{"formula": "FeRb2O4", "sg": "Cmcm", "case": "spins ferromagnetic", "xc": "MS2", "net spin moment [μB per atom]": 0.3}
{"formula": "UPSe", "sg": "P4/nmm", "xc": "WC", "net spin moment [μB per atom]": 0.7, "measured": "UPSe (I4/mmm): saturation moment per atom 0.3433 μB (5 K, spontaneous moment from easy-axis magnetisation)"}
{"formula": "CoRh5", "sg": "P-3m1", "case": "+1% biaxial strain in the (0001) plane", "xc": "BEEF-vdW", "net spin moment [μB per atom]": 0.3}
{"formula": "TlFe2Te3", "sg": "Cmcm", "case": "spins up-up-down-down", "xc": "DFT (r2SCAN)", "net spin moment [μB per atom]": 0.0}
{"formula": "SnVO4", "sg": "Pmc2_1", "xc": "r2SCAN+rVV10", "net spin moment [μB per atom]": 0.2}
{"formula": "Mn3Pt4Ni", "sg": "Cmmm", "case": "+3.6% uniaxial strain along [100]", "xc": "DFT (r2SCAN)", "net spin moment [μB per atom]": 0.0}
{"formula": "MnMoTe4", "sg": "P-3m1", "xc": "hybrid DFT (HSE06)", "net spin moment [μB per atom]": 0.6}
{"formula": "V2WSe4Te2", "sg": "P3m1", "case": "spins ferromagnetic", "xc": "r2SCAN+D3(BJ)", "net spin moment [μB per atom]": 0.2}
{"formula": "Ni5Mg", "sg": "Cmmm", "xc": "optPBE-vdW", "net spin moment [μB per atom]": 0.3}
{"formula": "VTiZrHfS8", "sg": "P2/m", "case": "on the lattice of HfZrTiSnS8", "xc": "r2SCAN+rVV10", "net spin moment [μB per atom]": 0.1}
{"formula": "FeBaSbO6", "sg": "P312", "case": "spins alternating (10-10) planes", "xc": "hybrid DFT (HSE06)", "net spin moment [μB per atom]": 0.0}
{"formula": "Pt3V2S6Se4", "sg": "P3m1", "xc": "HSE06+D3(BJ)", "net spin moment [μB per atom]": 0.1}